First-principles data

r2SCAN gives MgCd3SeTe3 (space group P3m1) a hole mass (harmonic mean over directions) of 0.316 m_e.

r2SCAN gives the Si_Al defect in La2FeAlO6 (space group C2/m) (1-in-4 replacement) (remark: not the ground state) a net spin moment of the cell of 19 μB and a largest spin moment on one atom of 3.990 μB.

r2SCAN+SOC predicts that Cu3Au-type CrPt3 (111) (thickness t = 4.5 Å) has a density of states within about 0.2 eV of the Fermi level of 1.369 states/eV per atom, a largest spin moment on one atom of 3.360 μB and a largest orbital moment on one atom, in size of 0.103 μB.

r2SCAN gives Hf5Ru4In (101) (space group P4/mmm) (thickness t = 9.4 Å) a work function of 3.69 eV.

HISS gives EuCuGa3 (space group I4mm) (remark: not the ground state) a calculated band gap of 0.00 eV.

HSE06 predicts that the V_La[0] defect in La2RhPtP2 (space group P3m1) (relative to the pure elements, supercell of 54 atoms) (remark: doubtful: it includes the strain energy of another functional's geometry) has a formation energy of 5.11 eV.

HISS predicts that the Mg_In defect in HfPd2In (space group P4/mmm) (ε_biaxial = +1.6%, strain plane (001) in the ordered-cell basis, doping level 1/8) has a density of states within about 0.4 eV of the Fermi level of 0.379 states/eV per atom.

PBEsol gives the N_i[0] defect in La2RhSi3 (space group P6/mmm) (supercell size: 24 atoms) a density of states within about 0.4 eV of the Fermi level of 0.424 states/eV per atom.

PBEsol gives the Mg_Ag defect (4-fold site) in Sr2Ag3ZnAl4 (space group C222) (1-in-9 replacement) a density of states within about 0.4 eV of the Fermi level of 0.470 states/eV per atom.

r2SCAN gives CsHg2TlTe2Se2 (space group C2) a volume of 39.2 Å³ per atom.

MS-B86bl predicts that LuCo2Ge2 (space group I4/mmm) (remark: doubtful: it includes the strain energy of another functional's geometry) has a formation energy of -0.61 eV per atom.

PBEsol predicts that Ca2CrNbO6 (space group P21/c) (remark: not the ground state; doubtful) has a hole mass (harmonic mean over directions) of 7.400 m_e.

r2SCAN gives a neutral Te vacancy (site 2 of 3) in Ag3SiTe4 (space group Pmn21) (32-atom cell) a density of states within about 0.4 eV of the Fermi level of 0.433 states/eV per atom.

HSE06 predicts that Cd2Zn2SSe3 (space group P3m1) has a calculated widest gap near the Fermi level of 1.870 eV and a calculated gap between filled and empty levels of 1.870 eV.

GAM gives CuAuAg3 (space group C2/c) (remark: doubtful: the k-mesh, or the interpolation on it, may be too coarse) a density of states within about 0.4 eV of the Fermi level of 0.263 states/eV per atom.

MACE-MPA-0 (machine-learned potential) gives LuTaO4 (space group I41/a) a volume of 12.1 Å³ per atom. Experiment gives LuTaO4 (P2/c) a volume of 11.92 Å³/atom (diffraction).

PET-OMat-S (machine-learned potential) gives the V_Si[0] defect in NbRh5Si (space group P4/mmm) (relative to the pure elements, supercell of 28 atoms) a formation energy of 4.02 eV.

optB86b-vdW predicts that Pt substituting for Au in Nb6RhAu (space group Pm-3) (1 in 4) has a density of states within about 0.4 eV of the Fermi level of 1.046 states/eV per atom.

r2SCAN predicts that Se substituting for S (site 2 of 4) in Ag2ZnSiS4 (space group Pc) (1 in 16) has a lattice constant a of 6.450 Å, a lattice constant b of 6.565 Å, a lattice constant c of 10.22 Å, a mean distance from the doped site to its 4 nearest neighbours of 2.516 Å and a change in volume per atom of 0.888 %.

PBEsol predicts that the Cd_Ag defect in CrAg3Se4 (space group P-43m) (1-in-12 replacement) has a substitution energy of -0.85 eV.

HSE06 predicts that a (100) slab of MgYAl4 (approximately 9 Å in thickness, {11-20}-oriented in the parent hexagonal frame, zinc in place of the outermost magnesium) has a calculated band gap of 0.00 eV.

r2SCAN predicts that the Pu_Pt[0] defect in PuPt2 (space group Fd-3m) (in the platinum-rich limit, using a cell of 24 atoms) (remark: doubtful: it includes the strain energy of another functional's geometry) has a formation energy of 3.29 eV.

HSE06 predicts that LaPdAgSn2 (100) (space group P4/nmm) (thickness t = 6.8 Å) has a work function of 3.86 eV.

HISS predicts that V5Co (010) (space group Cmmm) (thickness t = 12.2 Å) has a work function of 5.08 eV.